Calculated properties

AM05 run on OsBaSbO6 in No. 149 finished: net magnetization = 0.30 Bohr magnetons per atom
r2SCAN run on IrFeYSi2 in No. 119, +1% biaxial strain in the (001) plane finished: out-of-plane strain normal to (001) = -0.710 %
r2SCAN+rVV10 run on Mo2S2SeTe in No. 156, -3% biaxial strain in the (0001) plane, other dimensions held finished: computed bandgap = 0.73 eV
PBEsol run on Ni2Ru3Si5 in No. 166 finished: mean density of states in a window of roughly ±0.2 eV centred on EF = 0.733 states/eV per atom
MACE-MPA-0 (machine-learned potential) run on ScSe4 in P4/mcc finished: second-order elastic constant C44 = 11.29 GPa, polycrystalline Poisson's ratio ν (Hill average) = 0.284, longitudinal wave velocity of the polycrystalline aggregate = 3.333 km s⁻¹, vt (polycrystal) = 1.831 km s⁻¹, Debye temperature from elastic wave velocities = 204.8 K
rev-vdW-DF2 run on 1T-VS2 finished: K0 = 50 GPa
PBEsol run on In8Pb2AsP3 in Pm finished: Debye temperature from elastic wave velocities = 219.9 K
r2SCAN run on Mo3Ni2O8 in No. 186, +2% uniaxial strain along [0001], other dimensions held (remark: doubtful: a label or description may not fit the structure that was computed) finished: mean density of states in a window of roughly ±0.4 eV centred on EF = 0.256 states/eV per atom, spin polarization ratio near the Fermi energy = -67.24 %, largest atomic spin magnetic moment = 1.654 μ_B, strain energy = 2.619 meV/atom, uniaxial stress σ (positive in tension) = 4.257 GPa; vs experimental value: unstrained Mo3Ni2O8 (hexagonal, polar honeycomb M2Mo3O8 type, P63mc): ordered moment 1.47 μB (single crystal, for Ni, 2 K, single-crystal neutron diffraction)
optB88-vdW run on Ga4N2PAs in No. 156, P3m1 order with 10% unlike pairs finished: mean density of states in a window of roughly ±0.4 eV centred on EF = 0.072 states/eV per atom
PBEsol run on Cu2O in Fd-3m finished: cell volume per atom = 24.2 Å3/atom; vs experimental value: Cu2O (Pn-3m): volume 12.96 Å³/atom (diffraction)
HSE06 run on NiPt2Nb in No. 139 finished: cell volume per atom = 14.4 Å3/atom
MACE-MPA-0 (machine-learned potential) run on Be2C3 in No. 58 (remark: doubtful: it relaxed to a cell whose proportions differ from the given one's by over 8%; without LO-TO splitting) finished: top zone-centre optical mode = 1477 1/cm
HSE06+D3 run on C2N4O4Se3 in No. 15 finished: cell volume per atom = 17.0 Å3/atom
HSEsol run on FeNbTa in No. 69 finished: computed bandgap = 0.00 eV
HSE06 run on PdTaTe4 in No. 8 finished: mean density of states in a window of roughly ±0.2 eV centred on EF = 0.431 states/eV per atom
mBEEF run on GaNiPtPd in No. 129 finished: mean density of states in a window of roughly ±0.2 eV centred on EF = 0.886 states/eV per atom